Calculated properties

When PbSnTe2 (#2) is calculated with HSE06, the computed smallest direct gap is 0.876 eV.

We ran HSE12s on BiHRbY (#160) and found that its computed smallest direct gap is 2.257 eV.

We ran HSE06 on BiLa2O4Te2Y (#38) (uniaxial [010] strain of -1%) and found that its computed smallest direct gap is 2.033 eV.

When SSb2Se2 (#9) is calculated with HSE06, the computed smallest direct gap is 1.429 eV and the hole mass (harmonic mean over directions) is 0.729 m_e. In experiments on SSb2Se2 (alloy, Pnma), the band gap is 1.25 eV (nanostructure, optical absorption).

We ran HSE06+D3(BJ) on HfPt2Se4Te2 (Cm) (-1% biaxial strain in the (001) plane) and found that its computed smallest direct gap is 0.674 eV.

We ran CAM-B3LYP on Cl2HgNO3Rb (#194) (keeping the CsHgNO3Cl2 lattice) and found that its computed smallest direct gap is 8.239 eV.

We ran HSE06 on S7SnY4 (#164) (at p = 1.5 GPa) and found that its computed smallest direct gap is 2.039 eV.

We ran HSE06 on Pb2Mg3SnS6 (P3m1) and found that its computed smallest direct gap is 1.304 eV.

When cadmium diarsenide (#98) is calculated with sX-LDA, the computed smallest direct gap is 1.151 eV and the median energy of the optical transitions is 3.311 eV.

When palmierite-type strontium orthovanadate (biaxially strained by -1% in the (10-10) plane) is calculated with HSE06, the computed smallest direct gap is 5.564 eV, the energy relative to the unstrained cell is 1.721 meV/atom and the mean in-plane stress, positive in tension is -1.809 GPa. Experiment gives unstrained Sr3V2O8 (R-3m) a band gap of 3.45 eV (powder, 295 K, UV-visible diffuse reflectance).

When AlIn6P7 (#160) is calculated with GW (G0W0@r2SCAN), the computed smallest direct gap is 1.586 eV.

We ran optB88-vdW on CH6N4O4 (P21/c) (at 4 GPa) and found that its computed smallest direct gap is 2.024 eV.

We ran rev-vdW-DF2 on MoO2 (R3m) and found that its computed smallest direct gap is 1.381 eV.

When Ga3Al3Sb2PAs3 (Cm) is calculated with GW (G0W0@r2SCAN), the computed smallest direct gap is 1.863 eV.

We ran HSE06 on magnesium gallium selenide (#111) and found that its computed smallest direct gap is 2.266 eV. Experiment gives MgGa2Se4 (defect chalcopyrite-like, tetragonal, I-4) a band gap of 2.96 eV (powder, 300 K, UV-Vis-NIR diffuse reflectance).

When Sr2Bi2O7 (C2/m) (on the lattice of Sr2V2O7) is calculated with r2SCAN, the computed smallest direct gap is 1.213 eV.

When AgCNS (C2/c) (+3% uniaxial strain along [100]) is calculated with GW (G0W0@r2SCAN), the computed smallest direct gap is 4.136 eV.

When C7H6N2 (#4) is calculated with rVV10, the computed smallest direct gap is 3.335 eV.

We ran HSE06 on P2-NaCoO2 (P63/mmc) (+1.5% shear strain between [1-100] and [0001]) and found that its computed smallest direct gap is 4.156 eV, its energy relative to the unstrained cell is 0.426 meV/atom and its shear stress is 0.942 GPa.

When CH7F5N6O2S (#2) (at p = 3 GPa) is calculated with HSE06+D3(BJ), the computed smallest direct gap is 4.695 eV.

We ran rSCAN on osmium tetraoxide (#121) and found that its computed smallest direct gap is 3.779 eV.

We ran HLE17 on HfS3Se5Sn3 (#156) (biaxially strained by +1% in the (0001) plane) and found that its computed smallest direct gap is 1.396 eV.

We ran HSE06 on Ta2O5 (Pmmn) (-0.5% uniaxial strain along [100]) and found that its computed smallest direct gap is 4.142 eV. In experiments on unstrained Ta2O5 (Amm2), the band gap is 4.0 eV (powder, diffuse reflectance).

We ran HSE06 on AlH6LiRb2 (#225) and found that its computed smallest direct gap is 3.790 eV and its hole mass (harmonic mean over directions) is 0.654 m_e.